Simulation summary

[PET-OMAD-S+D3(BJ) (machine-learned potential)] ordered In0.2Al0.8P0.6As0.4 [R3m, #160]: volume per atom = 21.8 Å³/atom
[hybrid DFT (HSE06)] NbCr7 [I4/mmm]: volume per atom = 12.0 Å³/atom
[hybrid DFT (HSE06)] RhPdO2 [R-3m, #166], -1% uniaxial strain parallel to [11-20]: volume per atom = 11.8 Å³/atom
[DFT (PBEsol)] HfTa5Sn2 [P-4m2]: volume per atom = 18.6 Å³/atom
[hybrid DFT (HSE06)] YAl [Cmcm, #63] (remark: doubtful: it relaxed to a cell whose proportions differ from the given one's by over 8%): volume per atom = 25.0 Å³/atom
[r²SCAN+D3(BJ)] fcc Ir [Fm-3m, #225], -0.8% equibiaxial strain in (111): volume per atom = 13.9 Å³/atom; vs observed: unstrained Ir (Fm-3m): volume = 14.15 Å³/atom (diffraction)
[BEEF-vdW] ordered Cd0.75Zn0.25S0.125Se0.875 [P3m1, #156], +1.5% equibiaxial strain in (0001): volume per atom = 29.0 Å³/atom
[MACE-MPA-0 (machine-learned potential)] Ga3NP2 [Imm2, #44]: volume per atom = 17.5 Å³/atom
[PET-MAD-S 1.6 (machine-learned potential)] TiTaWAl [F-43m]: volume per atom = 16.4 Å³/atom
[DFT (LDA)] Sr5MgO6 [C2/m, #12]: volume per atom = 15.2 Å³/atom
[r²SCAN+SOC] BaSr4N2S2 [C2/m, #12]: volume per atom = 26.1 Å³/atom
[hybrid DFT (HSE06)] V5Ru [Cmmm, #65]: volume per atom = 12.9 Å³/atom
[DFT (PBEsol)] KVCl3 [P63/mmc] (remark: not the ground state): volume per atom = 23.3 Å³/atom
[rVV10] ordered MoS1.5Te0.5 [Pm, #6]: volume per atom = 20.7 Å³/atom
[DFT (PBEsol)] TlSeS [P21/c, #14]: volume per atom = 28.4 Å³/atom
[DFT (PBEsol)] TiAgB [Cmcm, #63]: volume per atom = 12.3 Å³/atom